Crystal & Symmetry & Case & Method & Remark & Result & lab value \\
\hline
Pt2Cu3Al5 & P4/mmm & +0.75% biaxial strain in the (001) plane & GGA-PBE & doubtful & density of states within about 0.2 eV of the Fermi level 0.318 states/eV per atom & - \\
aluminum antimonide & - & at a pressure of 4.5 GPa & revTPSS & without LO-TO splitting & highest zone-center phonon 337 cm-1 & AlSb (F-43m) at ambient pressure: highest zone-centre phonon = 319 cm⁻¹ (infrared reststrahlen reflectivity) \\
Ge4N4OS & #8 & - & LDA & - & hole mass (harmonic mean over directions) 2.157 m_e & - \\
tetragonal hafnia & - & +2% biaxial strain parallel to (001) & r²SCAN & - & computed smallest direct gap 4.957 eV & unstrained HfO2 (monoclinic, P21/c): smallest direct gap = 5.61 eV (powder, 300 K, diffuse reflectance) \\
ordered Cd0.25Zn0.75S & #6 & - & GGA-PBEsol & - & mean distance from the S site to its 4 nearest neighbours 2.373 Å & - \\
Ni3SSe2 & #156 & - & GGA-PBE & - & density 5.816 g/cm³; mean distance to the nearest neighbour 2.255 Å; lattice constant a 3.658 Å; lattice constant c 18.04 Å; mean distance from the Ni site to its first shell of neighbours 2.281 Å & - \\
AgAl7 & Pmmm & - & GGA-PBEsol & - & density of states within about 0.2 eV of the Fermi level 0.408 states/eV per atom & - \\
Ti4IrAu3 & #123 & - & GGA-PBE & - & volume 16.8 Å³/atom & - \\
ordered Ge0.5Si0.5O2 & #65 & +1.5% (001) biaxial strain, out-of-plane dimension fixed & PBE0@PBE & - & computed band gap 4.94 eV & - \\
cobalt & #225 & - & RPBE & - & density of states within about 0.2 eV of the Fermi level 1.209 states/eV per atom; mean Fermi velocity 3.655 10⁵ m/s; spin polarisation near the Fermi level -74.66 %; shear modulus (Hill average) 92.55 GPa; Young's modulus (Hill average) 238.7 GPa; elastic constant C11 261.5 GPa & Young's modulus = 199.7 GPa (β (fcc), 298 K), C11 = 225 GPa (298 K); Co (ε, hexagonal, P63/mmc): shear modulus = 76 GPa \\
Ga3PAs2 & Cm & +2.4% uniaxial strain along [001] & GGA-PBE & - & hole mass (harmonic mean over directions) 0.103 m_e; energy relative to the unstrained cell 3.744 meV/atom; uniaxial stress, positive in tension 2.278 GPa & - \\
magnesia & - & +3% [111] uniaxial strain & rigid-ion Morse (force field) & - & volume 9.7 Å³/atom & unstrained MgO (Fm-3m): volume = 9.44 Å³/atom (diffraction) \\
CoNi3GeSi3 & #6 & -2.4% biaxial strain parallel to (001) & LDA & - & density of states within about 0.2 eV of the Fermi level 0.278 states/eV per atom; energy relative to the unstrained cell 14.44 meV/atom; mean in-plane stress, positive in tension -8.372 GPa & - \\
Co2Ni2SiGe3 & Pm & -1% uniaxial strain along [010] & r²SCAN & - & density of states within about 0.2 eV of the Fermi level 0.350 states/eV per atom & - \\
Pt2Si3C3Sn2 & #156 & - & r²SCAN & doubtful: it includes the strain energy of another functional's geometry & formation energy 0.06 eV/atom & - \\
Re2S3Se & Cm & - & PBE+D3(BJ) & - & density 8.500 g/cm³; mean distance to the nearest neighbour 2.406 Å; lattice constant a 12.39 Å; lattice constant b 3.045 Å; lattice constant c 5.750 Å; β of the conventional cell 99.64 ° & - \\
β-tin(IV) nitride & - & +0.75% [11-20] uniaxial strain & GGA-PBE & - & volume 17.2 Å³/atom & - \\
SrAlSn & #194 & - & r²SCAN & - & formation energy -0.53 eV/atom & - \\
Fe2Co2BC & #6 & - & GGA-PBEsol & - & lattice constant a 4.355 Å; lattice constant b 2.840 Å; lattice constant c 4.471 Å; density 7.577 g/cm³; mean distance to the nearest neighbour 1.888 Å; β of the conventional cell 90.76 ° & - \\
Ga6AlN7 & #12 & - & GGA-PBE & doubtful & mean electronic relative permittivity 7.964; long-wavelength refractive index (mean over directions) 2.822 & - \\
Li8SrCaB4O12 & #10 & - & MACE-MPA-0 (machine-learned potential) & - & volume 10.7 Å³/atom & - \\
PtZrTiS6 & - & 2D sheet & GLLB-SC & - & electron effective mass 1.22 m_e & - \\
zinc telluride & #186 & starting from P63mc structure 2 & GGA-PBEsol & - & volume 28.0 Å³/atom & ZnTe (F-43m): volume = 28.08 Å³/atom (diffraction) \\
CdCuO2 & #123 & - & GGA-PBEsol & - & lowest optical phonon at the zone centre (negative if imaginary) 96.87 cm⁻¹ & - \\
CuRh2O4 & #227 & - & r²SCAN & doubtful & density of states within about 0.4 eV of the Fermi level 0.578 states/eV per atom; spin polarisation near the Fermi level -54.16 % & - \\
Sr2GeTiO6 & #164 & - & GGA-PBEsol & - & formation energy -2.60 eV/atom & - \\
NbAl5 & #182 & - & PET-OMAD-S (machine-learned potential) & - & shear modulus (Hill average) 82.21 GPa; Young's modulus (Hill average) 195.0 GPa; elastic constant C11 191.3 GPa; elastic constant C12 46.76 GPa; elastic constant C13 61.45 GPa; elastic constant C33 212.4 GPa & - \\
TiNbN2 & P4/mmm & -2% uniaxial strain along [100] & GGA-PBE & doubtful & energy relative to the unstrained cell 3.888 meV/atom & - \\
LaTe & P63/mmc & on the lattice of YTe & GGA-PBE & - & density of states within about 0.2 eV of the Fermi level 0.624 states/eV per atom & - \\
MnNiSb6 & #12 & - & PET-OMat-S (machine-learned potential) & - & bulk modulus 63 GPa & - \\
zinc zirconate & #161 & - & GGA-PBEsol & - & volume 11.6 Å³/atom & - \\
RuCoTiSi6 & Imm2 & - & GGA-PBE & - & density 4.784 g/cm³; lattice constant a 3.699 Å & - \\